Calculated properties

At the vdW-DF-cx level, Ba2F2PSbZn2 (space group P4mm) (remark: doubtful) shows a lowest zone-centre optic mode frequency (negative when imaginary) of 29.08 cm^-1. According to GGA-PBEsol, Co8Pd (space group I4/mmm) (remark: without LO-TO splitting) has a highest phonon wavenumber at q = 0 (without LO–TO splitting) of 290 cm^-1. According to r²SCAN, CoNbPtSi2 (space group I-4m2) has a calculated energy band gap of 0.00 eV. At the rVV10 level, MoSeTe (space group P-3m1) (on the lattice of ZrSeTe) (remark: without LO-TO splitting) shows a highest phonon wavenumber at q = 0 (without LO–TO splitting) of 180 cm^-1. At the r²SCAN level, Zn2SnSe4 (space group I-4) shows a lowest zone-centre optic mode frequency (negative when imaginary) of 71.76 cm^-1. At the r²SCAN level, Ba2BiK2Sb (space group P-4m2) (-2.25% biaxial strain in the (100) plane) shows a static dielectric constant ε0 of 9.0. At the LDA level, Sn7S2Se2Te3 (space group C2/m) shows a calculated energy band gap of 0.00 eV. According to PET-OMat-S (machine-learned potential), Mg2CdSe2Te (space group Cmc21) (-3% uniaxial strain along [100], other dimensions held) has an energy difference ΔE with respect to the unstrained lattice of 5.379 meV/atom and a uniaxial tensile stress (negative in compression) of -1.934 GPa. According to SevenNet-l3i5 (machine-learned potential), CoNiTa4 (space group I422) (+1.5% uniaxial strain along [001]) (remark: without LO-TO splitting) has a highest phonon wavenumber at q = 0 (without LO–TO splitting) of 257 cm^-1. As measured, unstrained Si2N2O (Cmc21) has a volume of 11.82 Å³/atom (diffraction). At the r²SCAN level, Si2N2O (space group Cmc21) (-0.8% biaxial strain in the (100) plane) shows a V/N of 11.7 Å3/atom. According to r2SCAN+D3(BJ), ordered Na0.5Li0.5InO2 (space group I-4) has an E_f of -1.79 eV/atom. According to GGA-PBEsol, NiSi2Zr (space group P4/nmm) has an electronic density of states near the Fermi level (within about 0.2 eV) of 0.619 states/eV per atom, an isotropic shear modulus μ (Hill approximation) of 91.43 GPa, a Hill-averaged Young's modulus of 226.5 GPa, a C11 of 251.1 GPa, a C12 of 92.57 GPa and a C13 of 105.8 GPa.